formula & space group & system & method & remark & result & measured \\
\hline
Zr$_{6}$SiSb$_{2}$ & P$\bar{6}$2m & (10$\bar{1}$0) facet, slab thickness = 19.5 Å & GGA-PBEsol & - & E$_{surf}$ 1.63 J m⁻² & - \\
SnPdLa & Pnma & (0 0 1) facet, slab thickness = 11.9 Å & GGA-PBEsol & - & E$_{surf}$ 1.30 J m⁻² & - \\
tetragonal YLiF$_{4}$ & - & La substituting for Y, site fraction 1/4 & AM05 & - & calculated largest spacing between adjacent energy levels near the Fermi level 6.889 eV; calculated HOMO-LUMO gap 6.889 eV & undoped YLiF4 (I41/a): optical gap 10.7 eV (single crystal, reflection spectra) \\
ScY$_{4}$P$_{5}$ & I4/m & - & r²SCAN & - & lattice constant a 8.874 Å; lattice constant c 5.625 Å & - \\
PtTe$_{2}$ & C2/m & free-standing 2D crystal, 3 ML & rVV10 & - & mean density of states in a window of roughly ±0.2 eV centred on E$_{F}$ 0.255 states/eV per atom & - \\
CoRuZrHf & F$\bar{4}$3m & (1 1 0) facet, slab thickness = 4.5 Å & GGA-PBEsol & - & work function Φ 3.99 eV & - \\
B8 MgTe & - & Fe substituting for Mg, site fraction 1/36 & r²SCAN & - & total spin magnetic moment of the cell 4 μB; largest local magnetic moment (spin contribution) 3.516 μB & - \\
cubic CaSiO$_{3}$ perovskite & Pm$\bar{3}$m & Be substituting for Si, site fraction 1/7 & r²SCAN+rVV10 & doubtful: the moment doesn't fit the electron count, so bands are partly filled on this k-mesh & total spin magnetic moment of the cell 1.263 μB; largest local magnetic moment (spin contribution) 0.093 μB & - \\
Sr2Rh3CuGa4 & P-4m2 & neutral H interstitial, 30-atom cell, from the pure elements & HSE06 & doubtful: it includes the strain energy of another functional's geometry & ΔE$_{f}$ 0.07 eV & - \\
CrGaSe3 & P21/m & sheet, 1 layer & HISS & - & largest local magnetic moment (spin contribution) 3.182 μB & - \\
stillwellite-type PbBPO$_{5}$ & - & neutral P self-interstitial, relative to the pure elements, supercell of 24 atoms & HSE06 & doubtful: it includes the strain energy of another functional's geometry & ΔE$_{f}$ 4.61 eV & - \\
InHgCuTe$_{3}$ & Cm & - & HSE06 & - & calculated largest spacing between adjacent energy levels near the Fermi level 0.494 eV; calculated HOMO-LUMO gap 0.494 eV & - \\
InP & P63/mmc & - & GGA-PBEsol & - & cell volume per atom 20.7 Å3/atom & InP (F-43m): volume 25.03 Å³/atom (diffraction) \\
In$_{6}$La & P4/nbm & (1 0 1) facet, slab thickness = 7.8 Å & GGA-PBEsol & doubtful & mean density of states in a window of roughly ±0.2 eV centred on E$_{F}$ 0.460 states/eV per atom & - \\
hexagonal GaInO$_{3}$ & - & Hg substituting for In, site fraction 1/8 & LDA & - & total spin magnetic moment of the cell 1.001 μB; largest local magnetic moment (spin contribution) 0.191 μB & - \\
InAsO4 & Cmcm & neutral O vacancy (3-fold site), 36-atom cell, from the pure elements & HSE06 & - & ΔE$_{f}$ 3.11 eV & - \\